Computed values

PBEsol run on tetragonal BaSr2SnC in P4/mmm finished: B_0 = 34 GPa
HSE06 run on monoclinic PbSnSSe in P2/m, -1.5% strain applied along the [100] axis finished: calculated VBM–CBM gap = 0.00 eV
PBEsol run on hexagonal TaNi6Si4 in P-6m2 (remark: without LO-TO splitting) finished: ω_max(Γ) = 459 cm-1
PET-OMat-S (machine-learned potential) run on cubic Li3Ga in Fm-3m, -3.6% equibiaxial strain in (110) (remark: without LO-TO splitting) finished: ω_max(Γ) = 429 cm-1
PET-OMAD-S (machine-learned potential) run on Ca2AsP7 in P1 finished: shear modulus (VRH average) = 21.75 GPa, Young's modulus (Voigt–Reuss–Hill average) = 56.71 GPa, ν (Hill average) = 0.303, polycrystalline longitudinal sound velocity = 5.348 km/s, polycrystalline shear wave velocity = 2.842 km/s, elastic-constant Debye temperature T_D = 332.8 K
SevenNet-0 (machine-learned potential) run on L21 NbRu2Al, +0.5% strain applied along the [111] axis finished: E(ε) − E(0) = 0.119 meV per atom, uniaxial tensile stress (negative in compression) = 0.496 GPa
HSE06 run on tetragonal TaPd2Ni in P4/mmm finished: formation energy = -0.27 eV per atom
TASK run on tetragonal Zr2Nb2Cu in I4/mmm finished: near-Fermi-level density of states (DOS, window half-width ≈ 0.2 eV) = 0.951 states/eV per atom
r2SCAN+D4 run on MgH2CdO2Cl2 in P3m1 finished: static relative permittivity = 7.3
r²SCAN run on Sn4Se2STe in Cmmm (remark: without LO-TO splitting) finished: ω_max(Γ) = 157 cm-1
PBEsol0 run on rhombohedral LiFeF6 in R-3, sheared by +1.8% between the [0001] and [11-20] axes finished: calculated VBM–CBM gap = 4.87 eV
HSE06 run on monoclinic MgCu2SiSe3Te in Cm finished: calculated minimum direct energy gap = 1.809 eV
r2SCAN+SOC run on HgZn3S3Te in R3m (remark: doubtful: it includes the strain energy of another functional's geometry) finished: formation energy = -0.65 eV per atom
PET-OMAD-S (machine-learned potential) run on tetragonal InO in I4/mmm finished: cell volume per atom = 18.2 Å3/atom
AM05 run on cubic ScAuSi in F-43m finished: cell volume per atom = 19.0 Å3/atom [measured: ScAuSi (P-6m2): volume = 17.42 Å³/atom (diffraction)]
GAM run on hexagonal Rb2Zn2AsSb in P-6m2 finished: calculated VBM–CBM gap = 0.00 eV
PBEsol run on tetragonal Ti2Ge in I4/mmm finished: cell volume per atom = 15.5 Å3/atom
PET-OMat-S (machine-learned potential) run on tetragonal BaAuZn2Si in I4mm finished: elastic tensor component C44 = 31.84 GPa, ν (Hill average) = 0.309, polycrystalline longitudinal sound velocity = 3.507 km/s, polycrystalline shear wave velocity = 1.843 km/s, elastic-constant Debye temperature T_D = 218.7 K
MACE-MPA-0 (machine-learned potential) run on hexagonal SrAuSb in P-6m2, -1.6% strain applied along the [11-20] axis finished: E(ε) − E(0) = 1.896 meV per atom, uniaxial tensile stress (negative in compression) = -1.321 GPa
PBEsol run on stannite Cu2CdSiTe4, -3% strain applied along the [100] axis finished: cell volume per atom = 27.1 Å3/atom
PBEsol run on rhombohedral Cd4ZnSTe4 in R3m finished: lowest zone-center optical phonon frequency (negative if imaginary) = 21.62 cm-1
PET-OMAD-S (machine-learned potential) run on trigonal Hg3Zn3Se5Te in P3m1 finished: shear modulus (VRH average) = 17.77 GPa, Young's modulus (Voigt–Reuss–Hill average) = 47.92 GPa, elastic tensor component C11 = 73.96 GPa, elastic tensor component C12 = 42.28 GPa, elastic tensor component C13 = 36.56 GPa, elastic tensor component C33 = 97.71 GPa
PET-OMat-S (machine-learned potential) run on tetragonal ZrSnO4 in I-4m2, +0.8% equibiaxial strain in (001) (remark: without LO-TO splitting) finished: ω_max(Γ) = 655 cm-1
r²SCAN run on orthorhombic CdSO4 in Cmcm, same cell size and shape as MgSO4 finished: mean distance to the closest neighbouring atom = 1.571 angstrom, mean bond length between the Cd site and its 6 nearest neighbours = 2.182 angstrom
mBEEF run on CaNiAlSi2 in I-4m2, on the lattice of CaPdAlSi2 finished: near-Fermi-level density of states (DOS, window half-width ≈ 0.2 eV) = 0.256 states/eV per atom
PBEsol run on tetragonal SiTe2 in I-42d, -1.6% strain applied along the [001] axis finished: E(ε) − E(0) = 0.186 meV per atom, uniaxial tensile stress (negative in compression) = -0.121 GPa
PBEsol run on tetragonal Sc2VAlN in P4/mmm (remark: without LO-TO splitting) finished: ω_max(Γ) = 639 cm-1
PBEsol+D3(BJ) run on Al2Se3 in Cc, -2% biaxial strain in the (001) plane finished: E(ε) − E(0) = 5.921 meV per atom, avg. in-plane stress (+ = tension) = -2.117 GPa
LDA run on rhombohedral AlSiS in R-3m, (0001) biaxial strain, ε_∥ = +1.5%, ε_⊥ = 0 finished: E(ε) − E(0) = 4.574 meV per atom, avg. in-plane stress (+ = tension) = 2.271 GPa
OFR2 run on YAuSi in P-6m2 finished: formation energy = -0.88 eV per atom
GFN1-xTB (tight binding) run on orthorhombic Ga3AlPAs3 in Amm2, -0.75% equibiaxial strain in (001) finished: lowest zone-center optical phonon frequency (negative if imaginary) = 45.28 cm-1
PBEsol run on orthorhombic Sr2IrRhN2 in Pmmm finished: lowest zone-center optical phonon frequency (negative if imaginary) = 70.53 cm-1